Task: estimate the r2SCAN+D4 result for hexagonal Mo2Si3As3SeS3 (P-6).
Answer: B0 41 GPa

Task: estimate the DFT (r2SCAN) result for CoAl(BO3)2 (P2/c) (temperature: 300, grain: 20).
Answer: phonon thermal conductivity along the c axis at 300 K from r2SCAN Boltzmann transport calculations 43.85 W/mK

Q: What does r2SCAN+rVV10 give for orthorhombic Cu2AuTaTe4 (Pma2)?
A: The ΔHf is -0.3 eV/atom.

Q: What does DFT (r2SCAN) give for orthorhombic Ta2MoTc2 (Cmmm)?
A: The ΔHf is -0.4 eV/atom.

Task: estimate the PBE0 result for trigonal SrAlGeO3(BO3) (P-3).
Answer: ΔHf -2.6 eV/atom

Task: estimate the a learned potential, at 300 K with vibrations, on a structure that the potential relaxed and DFT didn't result for cubic TiNi (titanium nickelide) (Fd-3m).
Answer: MLIP atomic volume at 300 K with phonon contributions 13.77 Å3/atom
Experimentally, TiNi (P21/m) has a volume of 13.64 Å³/atom (diffraction).

Q: What does DFT (r2SCAN) give for a (001)-oriented surface of monoclinic TlBi (P21/m)?
A: The workfunction is 3.6 eV.

Task: estimate the r2SCAN+rVV10 result for LiAgSn2Si3As6 (I222).
Answer: net spin moment 0.0 μ_B/atom

Task: estimate the G0W0 from r2SCAN result for rhombohedral SrTaN2 (R-3m).
Answer: τe at 2 eV (G₀W₀) 3.6 fs, inelastic mean free path of electrons at 2 eV from one-shot GW 1.4 nm and inelastic mean free path of electrons at 5 eV from one-shot GW 1.0 nm

Task: estimate the DFT (r2SCAN) result for tetragonal LiAl2AsS2 (I-4m2).
Answer: atomic volume 21 Å3/atom

Q: What does DFT (r2SCAN) give for the (100) surface of Ca2Be3N3F (Cmce)?
A: The surface formation energy is 1.0 J m-2.

Q: What does hybrid DFT (HSE06) give for rhombohedral ordered GeSe0.75S0.25 (R3m)?
A: The calculated smallest direct band-gap energy Eg,dir is 0.45 eV.